PBEsol gives Ge substituting for Al in wurtzite AlAs (space group P63mc) (1 in 18) a unit-cell edge length a of 4.023 Å, a lattice constant c of 6.567 Å, an average distance from the dopant site to its 4 nearest neighbors of 2.517 Å and a lattice volume change on a per-atom basis of 0.416 %. RPBE+D3 predicts that the (001) surface of LiAlSi (space group P4/nmm) (6.6 Å film) has an E_surf of 0.57 J m⁻². PBE+D3(BJ) gives the BiPbAg2Li4(11-20) surface (space group R3m, No. 160) (4.7 Å thin film) a WF of 3.79 eV. PBE+D3(BJ) predicts that SnNbSe2Te2 (space group P2/m, No. 10) has a DOS near EF (about ±0.2 eV) of 0.424 states/eV per atom. r2SCAN+rVV10 gives a sheet of 2H-WS2 (space group P63/mmc) (1 layer) a calculated minimum direct band gap of 2.021 eV. In experiments on WS2 (P63/mmc), the smallest direct gap is 1.97 eV (roughly, as the A exciton's energy, at an unstated temperature, by spectroscopic ellipsometry, on exfoliated multilayer flakes). r2SCAN predicts that WRuO4 (space group P-421m) has an E_f of -1.77 eV atom⁻¹. PBE predicts that the orthorhombic lanthanum scandate(001) surface (11.4 Å thin film) has a mean distance to the closest neighbouring atom of 2.137 Å, a film thickness (nucleus to nucleus) of 10.23 Å and a shortest nearest-neighbor distance of 1.985 Å. PBE predicts that the (11-20) surface of RuCuAl4 (space group R-3m) (6.1 Å film) (remark: doubtful: it includes the strain energy of another functional's geometry) has an E_surf of 1.37 J m⁻². r2SCAN predicts that MoTi2Si6 (space group C222, No. 21) has a unit-cell edge length a of 4.684 Å, a lattice parameter b of 8.121 Å, a lattice constant c of 6.485 Å, a ρ of 4.850 g/cc, a mean distance to the closest neighbouring atom of 2.536 Å and a shortest nearest-neighbor distance of 2.524 Å. PBE+D3(BJ) gives TiMo2ReS8 (space group Pmm2) a unit-cell edge length a of 3.186 Å, a lattice parameter b of 11.67 Å, a lattice constant c of 5.524 Å, a ρ of 5.520 g/cc, a mean distance to the closest neighbouring atom of 2.390 Å and an average bond length from Mo to its 6 closest atoms of 2.403 Å. SevenNet-0 (machine-learned potential) gives WMoZrHf3N6 (space group R3, No. 146) a G_VRH of 101.0 GPa, an E_VRH of 267.4 GPa, a second-order elastic constant C11 of 354.6 GPa, a second-order elastic constant C12 of 157.2 GPa, a second-order elastic constant C13 of 181.7 GPa and a second-order elastic constant C33 of 600.7 GPa. PBEsol gives the zincblende zinc sulfide(110) surface (space group F-43m, No. 216) (9.5 Å thin film) a VBM depth below vacuum of 6.02 eV. Experimentally, it has an ionisation energy of 7.5 eV ((110) face, photoemission). SevenNet-0+D3(BJ) (machine-learned potential) predicts that SnSiO4 (space group Pmmm, No. 47) has a G_VRH of 109.9 GPa, an E_VRH of 283.8 GPa, a Poisson's ratio (Hill) of 0.291, a longitudinal acoustic velocity (polycrystalline average) of 8.067 km/s, a shear sound speed (polycrystalline) of 4.381 km/s and a Debye temperature from elastic constants of 671.3 K. PBEsol gives Ge4Si (space group C2/m) a calculated minimum direct band gap of 0.578 eV. In the lab, Si0.2Ge0.8 (hexagonal (lonsdaleite, 2H) random alloy, P63/mmc) shows a band gap of 0.57 eV (nanostructure, 4 K, photoluminescence). PBE0@PBE predicts that a nanosheet of SnSSe (space group P-3m1, No. 164) (number of layers: 2) has a VBM depth below vacuum of 6.86 eV. r2SCAN gives a neutral vacancy on the C sublattice (site 1 of 2) in 4H-silicon carbide (space group P63mc, No. 186) (72-atom supercell) a highest spin magnetic moment among all atomic sites of 0.113 μB. LDA predicts that the Zn4S3Se(010) surface (space group Cm, No. 8) (3.8 Å thin film) has an E_vac − E_CBM of 3.17 eV. rigid-ion Morse (force field) predicts that ZnMg5O6 (space group P31m, No. 157) has a mean atomic volume of 12.0 Å³ per atom. MS2 gives a nanosheet of 1T-PtSSe (number of layers: 2) (remark: doubtful) a VBM depth below vacuum of 5.89 eV. PBE predicts that Si-site Ga in B27 titanium monosilicide (substituted fraction x = 1/16) has a DOS near EF (about ±0.4 eV) of 0.413 states/eV per atom. r2SCAN predicts that Ga4InP5 (space group Cm, No. 8) has a calculated minimum direct band gap of 1.920 eV. vdW-DF-cx gives the (010) surface of monoclinic ZrO2 (space group P21/c) (7.9 Å film) a VBM depth below vacuum of 3.54 eV. rVV10 gives PtSnS4 (space group P-3m1, No. 164) a unit-cell edge length a of 3.679 Å and a lattice constant c of 10.91 Å. r2SCAN+D3(BJ)-ATM gives Hf-site vanadium (site 4 of 5) in NbHf5CN5 (space group P3m1, No. 156) (substituted fraction x = 1/15) (remark: doubtful: it includes the strain energy of another functional's geometry) a substitution energy E_sub of 1.60 eV.